Formula; Space group; Method; Remark; Result; observed
lithium uranium niobium oxide LiUNbO6; No. 14; DFT (r2SCAN); -; "elastic stiffness C44 76.4 GPa; elastic stiffness C55 40.1 GPa; elastic stiffness C66 35.6 GPa; elastic stiffness C15 2.9 GPa; elastic stiffness C25 -15.2 GPa; elastic stiffness C35 -29.9 GPa"; -
SrLa2In9 intermetallic; No. 123; DFT (r2SCAN); -; incompressibility 48 GPa; -
vanadium rhodium antimonide VRhSb; No. 216; DFT (r2SCAN); metallic, and in good metals electrons carry most of the heat; "bulk modulus divided by modulus of rigidity 3.14; longitudinal sound velocity 5.00 km s⁻¹; sound velocity vT (shear mode) 2.37 km s⁻¹; average acoustic velocity 2.66 km s⁻¹; characteristic Debye temperature Θ 299 K; minimum lattice contribution to the thermal conductivity 0.77 W/m·K"; -
Nb4GeB; P4/mcc; DFT (r2SCAN); -; "nearest-neighbour Nb–B distance 2.44 angstrom; minimum Ge–Ge interatomic distance 2.55 angstrom"; -
yttrium manganese aluminum sulfide Y3MnAlS7; No. 173; DFT (r2SCAN); -; "shear modulus 38.0 GPa; elastic modulus 94.9 GPa; Poisson ratio 0.25; crystallographic density Dx 3.81 g/cm3; bulk modulus 62.9 GPa; A^U 0.08"; -
Cs2PaI4Br2; No. 12; r2SCAN+rVV10; -; "average volume of cesium atoms by Bader partitioning 40.6 Å³; average volume of protactinium atoms by Bader partitioning 21.6 Å³; average volume of iodine atoms by Bader partitioning 51.1 Å³; average volume of bromine atoms by Bader partitioning 40.8 Å³"; -
SrAl; P63/mmc; r2SCAN+rVV10; -; "avg. Bader charge (Sr) 0.92 e; avg. Bader charge (Al) -0.92 e"; -
Li4CdGe2S7; No. 9; DFT (r2SCAN); -; S 3p-band center vs. VBM (occupied states) -1.64 eV; -
Ti6ZnBi intermetallic; No. 187; DFT (r2SCAN); -; "minimum Ti–Ti interatomic distance 2.83 angstrom; nearest-neighbour Ti–Bi distance 2.92 angstrom; nearest-neighbour Ti–Zn distance 2.92 angstrom"; -
copper germanium selenide; No. 157; DFT (r2SCAN); -; "Drude plasma frequency 1.83 eV; root mean square (RMS) electron velocity on the Fermi surface 2.53 ×10⁵ m/s; resistivity–mean free path product (ρλ) 40.0 ×10⁻¹⁶ Ω m²; minimum plasma frequency 1.49 eV; largest principal plasma frequency 1.98 eV; ρλ along the most favorable axis 34.5 ×10⁻¹⁶ Ω m²"; -
Ca3Rh2Ag intermetallic; No. 123; DFT (r2SCAN); -; "hyperbolic bandwidth 0.00 eV; average interband ε₂ between 800 and 2500 nm 39"; -
Sc6ZnAs2; P-62m; DFT (r2SCAN); -; magnetic moment at the As site -0.04 μ_B; -
Mn3Pd5 intermetallic; No. 65; DFT (r2SCAN); -; "Mn 3d PDOS at EF (states/eV/Mn atom) 0.15; Pd 4d PDOS at EF (states/eV/Pd atom) 0.17"; -
C22H18N4O4; P-1; r2SCAN+rVV10; -; E_f -0.17 eV atom⁻¹; -
KHgSb; P63/mmc; hybrid DFT (HSE06); -; calculated band gap 0.00 eV; band gap 0.2 eV (roughly, an indirect gap, at 10 K, by angle-resolved photoemission, on a single crystal)
LaPd4Zn8 intermetallic; No. 139; DFT (r2SCAN); -; "ε′(633 nm) -10; imaginary part of the dielectric constant at a wavelength of 633 nm 12"; -
C8H16N6S2; No. 15; r2SCAN+rVV10; -; E_f -0.08 eV atom⁻¹; -
Sr2Ag9In3; Cmcm; DFT (r2SCAN); -; "average volume of strontium atoms by Bader partitioning 19.6 Å³; average volume of silver atoms by Bader partitioning 21.9 Å³; average volume of indium atoms by Bader partitioning 22.6 Å³"; -
Mo4MnSi3; I4/mcm; DFT (r2SCAN); -; "elastic stiffness C11 419 GPa; elastic stiffness C12 164 GPa; elastic stiffness C13 127 GPa; elastic stiffness C33 397 GPa; elastic stiffness C44 112 GPa; elastic stiffness C66 139 GPa"; -
barium magnesium gallium phosphide Ba2MgGa2P4; No. 12; r2SCAN shifted to the HSE06 gap; -; "calculated offset of the absorption onset above the band gap 0.45 eV; direct absorption onset at α = 10 μm⁻¹ 2.34 eV; direct optical absorption coefficient α at λ = 589 nm 4.2 per μm; maximum theoretical PV efficiency for a 0.5-micrometer-thick absorber (direct absorption only) 18.0 %"; -
Ta7Nb5 intermetallic; No. 71; DFT (r2SCAN); -; "average volume of tantalum atoms by Bader partitioning 18.7 Å³; average volume of niobium atoms by Bader partitioning 17.2 Å³"; -
Sr(H2PO4)2; No. 1; r2SCAN+rVV10; -; "density of states effective mass for electrons 0.50 m0; effective density of states in the conduction band at 300 K 9e+18 per cm³; energy difference between the first and second conduction bands 2.17 eV; hole eff. mass 18 m0; mdh* 14 m0; effective density of states in the valence band at 300 K 1.3e+21 per cm³"; -
MnFeB2; P21/m; DFT (r2SCAN); metallic, and in good metals electrons carry most of the heat; "bulk modulus divided by modulus of rigidity 1.28; longitudinal sound velocity 8.48 km s⁻¹; sound velocity vT (shear mode) 5.24 km s⁻¹; average acoustic velocity 5.78 km s⁻¹; characteristic Debye temperature Θ 852 K; minimum lattice contribution to the thermal conductivity 2.6 W/m·K"; -
strontium iron plutonium oxide SrFePuO6; No. 163; r2SCAN+U; -; "2p-projected electron count per O site in the occupied bands 4.7; O 2p-band center vs. VBM (occupied states) -2.41 eV"; -